According to r2SCAN, Cd3STe2 [Imm2] (remark: without LO-TO splitting) has a highest zone-center phonon frequency of 261 cm⁻¹.
According to HISS, Ir1 Rh2 S6 Te3 [No. 12] has a density of states within about 0.4 eV of the Fermi level of 0.221 states/eV per atom.
According to B1WC, trigonal Li₂ZrF₆ has a volume of 10.9 Å³ per atom. In experiments on Li2ZrF6 (P-31m), the volume is 11.09 Å³/atom (diffraction).
According to PBEsol, the Co-Cu-Al compound CoCuAl₂ [No. 123] has a volume of 12.0 Å³ per atom.
According to r2SCAN, H6 K2 Si1 [No. 225] has a volume of 13.0 Å³ per atom.
According to r2SCAN, the Y-Ir-Zn compound Y₂Ir₂Zn [No. 71] has a resistivity at 300 K of 30.0 μΩ cm.
According to HSE06, HfTaNb₂Ge₂ (hafnium tantalum niobium germanide) [No. 107] has a computed band gap of 0.00 eV.
According to rVV10, Hg2 Pb4 S3 Se3 [No. 12] (remark: doubtful: it includes the strain energy of another functional's geometry) has a formation energy of -0.42 eV per atom.
At the PBEsol level, Bi1 Co4 Ga2 Nb4 Sb1 [No. 82] shows a bulk modulus of 174 GPa.
According to BEEF-vdW, HfZrSi (hafnium zirconium silicide) [No. 46] has a formation energy of -0.76 eV per atom.
According to rVV10, BaAl₂SnO₆ (barium aluminum tin oxide) [No. 164] (remark: doubtful: the cell is unstable against strain in DFT) has an elastic constant C11 of 114.8 GPa, an elastic constant C12 of 105.9 GPa, an elastic constant C13 of 125.5 GPa, an elastic constant C33 of 279.0 GPa and an elastic constant C44 of 79.65 GPa.
According to PET-MAD-S 1.6 (machine-learned potential), TaWB (tantalum tungsten boride) [No. 63] has a formation energy of -0.58 eV per atom.
At the PET-MAD-S 1.6 (machine-learned potential) level, ordered Si₀.₅Ge₀.₁₂₅Sn₀.₃₇₅ [No. 35] (+4.5% isotropic strain within the (001) plane) shows a lowest optical phonon at the zone centre (negative if imaginary) of 69.56 cm⁻¹.
According to rVV10, LiSe5S3 [P1] has a density of states within about 0.4 eV of the Fermi level of 0.285 states/eV per atom, a shear modulus (Hill average) of 8.32 GPa, a Young's modulus (Hill average) of 22.53 GPa, a highest zone-centre vibration of the computed cell of 491.8 cm⁻¹, an energy of mixing from LiSe8 and LiS8 in the C2/m structure of 14.79 meV/atom and a Poisson's ratio (Hill average) of 0.353.
At the TM level, Sr₃Hf₂PbO₉ (strontium hafnium lead oxide) [No. 164] shows a formation energy of -2.91 eV per atom.
According to r2SCAN, Ti₃N₄ (titanium nitride) [No. 166] (using the Hf₃N₄ cell parameters) has a mean distance to the nearest neighbour of 2.109 Å and a mean distance from the Ti site to its first shell of neighbours of 2.131 Å.